Simulation summary

| formula | symmetry | system | theory | remark | result | lab value |
|---|---|---|---|---|---|---|
| tetragonal ordered Sn₀.₈₇₅Ge₀.₁₂₅O | P4mm | tin-site lead (site 3 of 5), 1 of 14 replaced | HSE06 hybrid DFT | - | calculated maximum bandgap in the neighbourhood of the Fermi energy 0.586 eV; calculated ε(lowest unoccupied) − ε(highest occupied) 0.586 eV | - |
| orthorhombic Ga₇P₅As₂ | Imm2 | gallium-site zinc (site 4 of 4), 1 of 14 replaced | HSE06 hybrid DFT | - | calculated maximum bandgap in the neighbourhood of the Fermi energy 1.485 eV; calculated ε(lowest unoccupied) − ε(highest occupied) 0.000 eV | - |
| orthorhombic Sc₄In₃AlN₈ | Pmm2 | - | mBJ | - | calculated maximum bandgap in the neighbourhood of the Fermi energy 1.290 eV; calculated ε(lowest unoccupied) − ε(highest occupied) 1.290 eV | - |
| MoTe2 | - | Al substituting for Mo in a sheet, 1 in 12 | r2SCAN meta-GGA | - | calculated maximum bandgap in the neighbourhood of the Fermi energy 0.242 eV; calculated ε(lowest unoccupied) − ε(highest occupied) 0.221 eV | - |
| trigonal InAl₃B₂P₆ | P3m1 | - | HSE06 hybrid DFT | - | calculated maximum bandgap in the neighbourhood of the Fermi energy 0.218 eV; calculated ε(lowest unoccupied) − ε(highest occupied) 0.218 eV | - |
| tetragonal InGa₄P₂As₃ | I-4m2 | gallium-site aluminum (next to 4 As), 1 of 20 replaced | HSE06 hybrid DFT | - | calculated maximum bandgap in the neighbourhood of the Fermi energy 1.482 eV; calculated ε(lowest unoccupied) − ε(highest occupied) 1.482 eV | - |
| monoclinic CdGa₄P₄S | Cm | gallium-site titanium (site 2 of 4), 1 of 12 replaced | WC | - | calculated maximum bandgap in the neighbourhood of the Fermi energy 1.011 eV; calculated ε(lowest unoccupied) − ε(highest occupied) 0.000 eV | - |
| orthorhombic Ta₂O₅ | Cmmm | - | HSE06 hybrid DFT | - | calculated maximum bandgap in the neighbourhood of the Fermi energy 3.681 eV; calculated ε(lowest unoccupied) − ε(highest occupied) 3.681 eV | Ta2O5 (phase not stated): band gap = 3.9 eV |
| orthorhombic MgTa₂N₄ | Cmcm | neutral interstitial hydrogen atom, cell size N_atoms = 42 | HLE17 | - | calculated maximum bandgap in the neighbourhood of the Fermi energy 0.492 eV; calculated ε(lowest unoccupied) − ε(highest occupied) 0.000 eV | - |
| rhombohedral Na₃MoO₃F₃ | R3 | neutral fluorine vacancy, cell size N_atoms = 30 | DSH | doubtful | calculated maximum bandgap in the neighbourhood of the Fermi energy 4.158 eV | - |
| trigonal KMnSbCl₆ | P312 | neutral native potassium interstitial, cell size N_atoms = 27 | HLE16 | - | calculated maximum bandgap in the neighbourhood of the Fermi energy 2.507 eV; calculated ε(lowest unoccupied) − ε(highest occupied) 1.248 eV | - |
| Mg3Zn3S4Se2 | P3m1 | - | DFT-LDA | - | calculated maximum bandgap in the neighbourhood of the Fermi energy 1.939 eV; calculated ε(lowest unoccupied) − ε(highest occupied) 1.939 eV | - |
| triclinic BaAg₂SnS₃Se | P1 | - | TASK | - | calculated maximum bandgap in the neighbourhood of the Fermi energy 1.387 eV; calculated ε(lowest unoccupied) − ε(highest occupied) 1.387 eV | - |
| hexagonal Ni₂Mo₃O₈ | P6₃mc | - | HSE06 hybrid DFT | - | calculated maximum bandgap in the neighbourhood of the Fermi energy 2.798 eV; calculated ε(lowest unoccupied) − ε(highest occupied) 2.798 eV; maximum local spin moment 1.750 μB | band gap = 1.7 eV (polar hexagonal A2Mo3O8 (kamiokite type), single crystal, optical transmittance), ordered moment = 1.47 μB (hexagonal, polar honeycomb M2Mo3O8 type, single crystal, for Ni, 2 K, single-crystal neutron diffraction) |
| rhombohedral Te₄O₉ | R-3 | tellurium-site tungsten (6-fold site), 1 of 8 replaced | DD-r2SCANH | - | calculated maximum bandgap in the neighbourhood of the Fermi energy 3.956 eV; calculated ε(lowest unoccupied) − ε(highest occupied) 3.956 eV | - |
| thortveitite-type Sc₂Ge₂O₇ | - | scandium-site silver, with 25% silver | r2SCAN+rVV10+SOC | - | calculated maximum bandgap in the neighbourhood of the Fermi energy 3.051 eV; calculated ε(lowest unoccupied) − ε(highest occupied) 0.339 eV | - |
| rhombohedral Y₃ScO₆ | R-3 | oxygen-site sulfur (site 2 of 2), 1 of 24 replaced | HSE06 hybrid DFT | - | calculated maximum bandgap in the neighbourhood of the Fermi energy 5.372 eV; calculated ε(lowest unoccupied) − ε(highest occupied) 5.372 eV | - |
| rhombohedral CdZn₅S₃Se₃ | R3 | neutral sulfur vacancy (site 3 of 3), cell size N_atoms = 24 | TASK | - | calculated maximum bandgap in the neighbourhood of the Fermi energy 2.154 eV; calculated ε(lowest unoccupied) − ε(highest occupied) 2.154 eV | - |
| rhombohedral ordered Ba₀.₅Sr₀.₅Te | R-3m | neutral native barium interstitial, cell size N_atoms = 28 | DFT (PBEsol) | - | calculated maximum bandgap in the neighbourhood of the Fermi energy 1.478 eV; calculated ε(lowest unoccupied) − ε(highest occupied) 0.000 eV | - |
| rhombohedral SrPdF₆ | R-3m | fluorine-site oxygen, 1 of 24 replaced | B3LYP | - | calculated maximum bandgap in the neighbourhood of the Fermi energy 3.717 eV; calculated ε(lowest unoccupied) − ε(highest occupied) 3.717 eV; total spin magnetic moment of the cell 1 μB; maximum local spin moment 0.840 μB | - |
| cubic LiZrPdIn | F-43m | neutral antisite zirconium on the lithium sublattice, cell size N_atoms = 32 | DFT (PBEsol) | doubtful: the moment doesn't fit the electron count, so bands are partly filled on this k-mesh | calculated maximum bandgap in the neighbourhood of the Fermi energy 0.300 eV; calculated ε(lowest unoccupied) − ε(highest occupied) 0.000 eV | - |
| hexagonal perovskite NaBa₃Ru₂O₉ | - | ruthenium-site manganese, 1 of 4 replaced | r2SCAN+rVV10 | not the ground state | calculated maximum bandgap in the neighbourhood of the Fermi energy 0.537 eV; calculated ε(lowest unoccupied) − ε(highest occupied) 0.000 eV | - |
| tetragonal Cs₅CuO₂Te | P4/mmm | copper-site zinc, 1 of 4 replaced | HSE06 hybrid DFT | - | calculated maximum bandgap in the neighbourhood of the Fermi energy 1.336 eV; maximum local spin moment 0.038 μB | - |
| β-Zn₂V₂O₇ | - | - | LDA+U | - | calculated maximum bandgap in the neighbourhood of the Fermi energy 2.201 eV; calculated ε(lowest unoccupied) − ε(highest occupied) 2.201 eV | - |